First-principles data

Task: estimate the HSEsol result for Li4RaBaTe4 (Cmmm, No. 65).
Answer: computed least direct gap 1.98 eV and density 5.33 g/cm³

Task: estimate the HSE06 result for Cs4Cd2Br3Cl5 (Pm, No. 6).
Answer: computed least direct gap 5.08 eV

Q: What does r2SCAN give for Rb4CrSe3 (Cc, No. 9)?
A: The computed least direct gap is 0.77 eV.

Q: What does HSE06 give for Tl2AgAlF6 (Fm-3m, No. 225)?
A: The computed least direct gap is 4.91 eV.

Q: What does r2SCANh give for BeTiN2 (Pnma, No. 62)?
A: The computed least direct gap is 2.57 eV and the density is 4.01 g/cm³.

Q: What does HSE06 give for LiAgO (I4/mmm, No. 139)?
A: The computed least direct gap is 3.03 eV.

Task: estimate the LAK result for Li4MgP2 (R3m, No. 160).
Answer: computed least direct gap 2.81 eV

Task: estimate the HSE06 result for cubic CsSrCl3 (Pm-3m).
Answer: computed least direct gap 6.49 eV, density 2.94 g/cm³ and energy above competing phases 14 meV/atom

Q: What does HSE06 give for In5SnSb3Te (P1, No. 1)?
A: The computed least direct gap is 0.32 eV.

Q: What does HSEsol give for Cs2Pt3Se4 (Fmmm, No. 69)?
A: The computed least direct gap is 2.37 eV, the density is 7.46 g/cm³ and the energy above competing phases is -37 meV/atom.

Measurements on SrIBr (Pnma) find an optical gap of 5.7 eV (78 K).
Q: What does HSE06 give for strontium bromide iodide (Pnma, No. 62)?
A: The computed least direct gap is 4.54 eV.

Q: What does HSE06 give for Si4BiAs3 (P-3m1, No. 164)?
A: The computed least direct gap is 0.73 eV.

Q: What does r2SCAN+U give for FeCrO2(OH)2 (P21, No. 4)?
A: The computed least direct gap is 2.28 eV.

Task: estimate the r2SCAN0 result for Cs3LuCl6 (Fm-3m, No. 225).
Answer: computed least direct gap 7.23 eV and density 3.32 g/cm³

Q: What does HSE06 give for PbSO4 (I-42m)?
A: The computed least direct gap is 5.74 eV.

Q: What does HSE06 give for ordered Sc0.5Al0.5N (P3m1, No. 156)?
A: The computed least direct gap is 4.63 eV, the density is 3.70 g/cm³ and the energy above competing phases is 217 meV/atom.

Q: What does HSE06 give for Ca2Zn2HfN4 (R-3m, No. 166)?
A: The computed least direct gap is 2.48 eV.

Task: estimate the HSE06 result for TeO3 (Pnma).
Answer: computed least direct gap 2.87 eV

In the lab, Li3AlP2 (Cmce) shows a band gap of 2.45 eV (powder, UV-Vis reflectance). In the lab, Li3AlP2 (orthorhombic) shows a density of 1.866 g/cm³ (calculated from X-ray cell).
Q: What does HSE06 give for Li3AlP2 (P42/mcm, No. 132)?
A: The computed least direct gap is 2.34 eV, the density is 1.86 g/cm³ and the energy above competing phases is 10 meV/atom.

Q: What does HSE06 give for ThI2Br2 (I41md, No. 109)?
A: The computed least direct gap is 3.52 eV.

Task: estimate the r2SCANh result for MgCd2WO6 (R3, No. 146).
Answer: computed least direct gap 3.62 eV and density 7.23 g/cm³

When LiCl (NaCl structure, Fm-3m) is measured, the band gap is 9.5 eV (approximate value). When LiCl (rock-salt, Fm-3m) is measured, the density is 2.068 g/cm³ (298 K).
Q: What does r2SCAN0 give for wurtzite lithium chloride?
A: The computed least direct gap is 8.46 eV, the density is 1.74 g/cm³ and the energy above competing phases is -2071 meV/atom.

Q: What does PBE give for Rb3AuGe4 (Pmmn)?
A: The computed least direct gap is 0.96 eV.

Q: What does r2SCAN+U give for LiCrSnO4 (Imma, No. 74)?
A: The computed least direct gap is 3.05 eV.

Q: What does HSE06 give for LiPbIrF6 (P312, No. 149)?
A: The computed least direct gap is 4.11 eV.

Q: What does HSE06 give for Cu2Al3SbTe4 (I-4m2, No. 119)?
A: The computed least direct gap is 1.49 eV.

In the lab, AgI (P63mc) shows a band gap of 2.8 eV. In the lab, AgI (β, wurtzite, P63mc) shows a density of 5.67 g/cm³.
Q: What does HSE06+D3 give for AgI (Fm-3m)?
A: The computed least direct gap is 3.69 eV and the density is 7.20 g/cm³.

Task: estimate the HSEsol result for tetragonal CsAgCl2.
Answer: computed least direct gap 3.95 eV, density 4.25 g/cm³ and energy above competing phases -7 meV/atom

Task: estimate the HSE06 result for TaSCl3 (C2/m, No. 12).
Answer: computed least direct gap 1.71 eV

Task: estimate the HSE06 result for CsAgHgTe2 (I-4m2, No. 119).
Answer: computed least direct gap 1.02 eV

Q: What does PBE give for Ag2Be6S7 (I-4m2, No. 119)?
A: The computed least direct gap is 1.37 eV.

When TiO2 (anatase, I41/amd) is measured, the smallest direct gap is 3.98 eV (experiment quoted from earlier work). When TiO2 (tetragonal) is measured, the density is 4.26 g/cm³ (colourless tetragonal form).
Q: What does r2SCANh give for titanium dioxide (P-31m, No. 162)?
A: The computed least direct gap is 3.26 eV and the density is 4.38 g/cm³.